First-principles data

optPBE-vdW gives the Ru-Co-Ni compound RuCo$_2$Ni (No. 8) (under an applied pressure of 16 GPa) a density of states within about 0.2 eV of the Fermi level of 1.445 states/eV per atom, a mean Fermi velocity of 2.481 10⁵ m/s, a spin polarisation near the Fermi level of -11.08 % and a largest spin moment on one atom of 0.853 μB.
MACE-MPA-0 (machine-learned potential) predicts that the Ti-Ta-Cr compound Ti$_2$TaCr (No. 123) has a shear modulus (Hill average) of 37.51 GPa, a Young's modulus (Hill average) of 104.0 GPa, an elastic constant C11 of 214.1 GPa, an elastic constant C12 of 101.0 GPa, an elastic constant C13 of 122.8 GPa and an elastic constant C33 of 254.8 GPa.
r²SCAN gives lithium manganese copper oxide (Li$_{14}$MnCuO$_9$) (No. 143) ((0001)-plane biaxial strain: +1%) (remark: doubtful: the run may have ended in a false, metastable or unconverged electronic or spin state) a density of states within about 0.4 eV of the Fermi level of 0.289 states/eV per atom, a spin polarisation near the Fermi level of -8.16 %, a largest spin moment on one atom of 3.592 μB and an energy relative to the unstrained cell of 0.894 meV/atom.
GGA-PBEsol predicts that the La-Co-Pd compound La$_6$Co$_2$Pd (No. 162) (P$\bar{3}$1m ordering, 33% unlike pairs) has a volume of 30 Å³/atom.
HSE predicts that Ca$_3$SiO (No. 74) (-2% [100] uniaxial strain) has a computed smallest direct gap of 0.554 eV, an energy relative to the unstrained cell of 3.580 meV/atom and a uniaxial stress, positive in tension of -2.675 GPa. As measured, unstrained Ca3SiO (Imma) has a band gap of 0.87 eV (powder, diffuse reflectance).
AM05 predicts that Y$_2$AsSb (No. 156) has a density of states within about 0.2 eV of the Fermi level of 0.174 states/eV per atom.
rev-vdW-DF2 gives Ta2PdSi2 (P4/mbm) a density of states within about 0.2 eV of the Fermi level of 0.509 states/eV per atom.
r²SCAN gives palladium germanide (Pd$_7$Ge) (No. 225) ((001)-plane biaxial strain: +2.4%) a density of 11.31 g/cm³, a mean distance to the nearest neighbour of 2.742 Å, a shortest distance from Ge to its first shell of neighbours of 2.742 Å, a longest distance from Ge to its first shell of neighbours of 2.827 Å and a strain normal to the (001) plane of -3.859 %.
r²SCAN predicts that strontium calcium arsenide (SrCa$_2$As$_2$) (No. 164) has a bulk modulus of 40 GPa.
HSE06+D3 predicts that C$_{18}$H$_4$F$_4$N$_4$S$_4$ (No. 2) (under an applied pressure of 3 GPa) has an electron effective mass of 1.57 m_e.
GGA-PBEsol gives magnesium nickel tin oxide (MgNiSn$_2$O$_6$) (No. 146) an electron effective mass of 0.27 m_e.
vdW-DF gives ScInSe2 (R3m) (remark: doubtful: the gap is so narrow that the bands may be crossed or inverted) a computed smallest direct gap of 1.005 eV.
GFN1-xTB (tight binding) gives Cu$_5$FCl$_4$ (No. 139) a shear modulus (Hill average) of 7.71 GPa, a Young's modulus (Hill average) of 22.31 GPa, an elastic constant C11 of 90.49 GPa, an elastic constant C12 of 57.44 GPa and an elastic constant C13 of 53.50 GPa.
WC predicts that scandium phosphide (ScP) (No. 225) (at the lattice parameters of GaP) has a density of states within about 0.2 eV of the Fermi level of 0.132 states/eV per atom.
r²SCAN predicts that weberite-type Ag$_2$Te$_2$O$_7$ ((001)-plane biaxial strain: +1.5%) has a lattice constant a of 7.400 Å, a lattice constant b of 10.37 Å, a lattice constant c of 7.451 Å, a density of 6.771 g/cm³, a mean distance to the nearest neighbour of 1.997 Å and a shortest distance from Ag to its first shell of neighbours of 2.237 Å. In experiments on Ag2Te2O7 (Imma), a = 7.266, b = 10.143, c = 7.602 Å (on the paper's own axes).
MACE-MPA-0 (machine-learned potential) predicts that the Mo-Ru-Co compound Mo$_3$Ru$_4$Co (No. 35) has a lowest optical phonon at the zone centre (negative if imaginary) of 53.53 cm⁻¹.
LDA gives niobium tungsten aluminum carbide (NbW$_2$AlC$_2$) (No. 194) (at the lattice parameters of ZrW$_2$AlC$_2$) (remark: doubtful: the average over energy may be far from the value at the Fermi level itself, and can even change the other way) a density of states within about 0.4 eV of the Fermi level of 0.538 states/eV per atom.
r²SCAN predicts that Mo2TaV3C4 (P-3m1) has a computed band gap of 0.0 eV.
HSE predicts that BaSrH$_2$Br$_4$ (No. 1) (P1 ordering, 67% unlike pairs) has a computed band gap of 5.9 eV.
PET-OMat-S (machine-learned potential) gives Zr2Nb3Cr (R-3m) a shear modulus (Hill average) of 39.11 GPa, a Young's modulus (Hill average) of 107.5 GPa, an elastic constant C11 of 199.5 GPa, an elastic constant C12 of 119.2 GPa, an elastic constant C13 of 115.0 GPa and an elastic constant C33 of 190.0 GPa.
WC gives scandium oxide (Sc$_4$O$_3$) (No. 139) a density of states within about 0.2 eV of the Fermi level of 0.642 states/eV per atom.
MACE-MPA-0 (machine-learned potential) predicts that the Sr-Au-Ga compound Sr$_2$AuGa (No. 38) (remark: doubtful: it relaxed to a cell whose proportions differ from the given one's by over 8%) has a lowest optical phonon at the zone centre (negative if imaginary) of 67.72 cm⁻¹.
GW (G0W0@PBEsol) gives ZrSnS4 (P-4m2) a computed smallest direct gap of 1.832 eV.
HSE predicts that Cu$_2$CdSiSe$_2$Te$_2$ (No. 42) ((100)-plane biaxial strain: -2.25%) has a computed smallest direct gap of 1.184 eV, an energy relative to the unstrained cell of 8.502 meV/atom and a mean in-plane stress, positive in tension of -2.327 GPa.
r²SCAN predicts that L10 FePt has a magnetic moment of 1.8 μB/atom. Experimentally, it has a net moment of 1.7 μB/atom.
optB88-vdW predicts that the Co-Rh compound CoRh$_4$ (No. 87) (remark: doubtful: it includes the strain energy of another functional's geometry) has a formation energy of 0.0 eV/atom.
Tersoff (force field) predicts that alpha-cristobalite SiO$_2$ (strained +4.5% in shear between [001] and [110]) has an energy relative to the unstrained cell of 4.355 meV/atom and a shear stress of 2.026 GPa.
r²SCAN gives Sc2FeVO6 (R3) (-1.6% biaxial strain in the (0001) plane) a strain normal to the (0001) plane of 1.571 %.
r²SCAN gives Bi$_2$Si$_3$O$_9$ (No. 176) (+1.2% [1$\bar{1}$00] uniaxial strain) a lattice constant a of 6.896 Å, a lattice constant c of 9.477 Å, a density of 5.534 g/cm³, a mean distance to the nearest neighbour of 1.695 Å, a shortest distance from Si to its first shell of neighbours of 1.613 Å and a longest distance from Si to its first shell of neighbours of 1.650 Å.
MGGAC gives the Pt-Ni-Al compound Pt$_2$Ni$_3$Al$_5$ (No. 12) ((001)-plane biaxial strain: +1.5%) a density of states within about 0.2 eV of the Fermi level of 0.368 states/eV per atom.
r²SCAN predicts that C$_6$H$_{12}$As$_2$O$_8$ (No. 2) (remark: doubtful: it includes the strain energy of another functional's geometry) has a formation energy of -0.6 eV/atom.
PET-MAD-S 1.6 (machine-learned potential) predicts that cobalt aluminum silicide (Co$_2$AlSi$_2$) (No. 164) (strained +1.12% in shear between [1$\bar{1}$00] and [11$\bar{2}$0]) has an energy relative to the unstrained cell of 0.513 meV/atom and a shear stress of 1.257 GPa.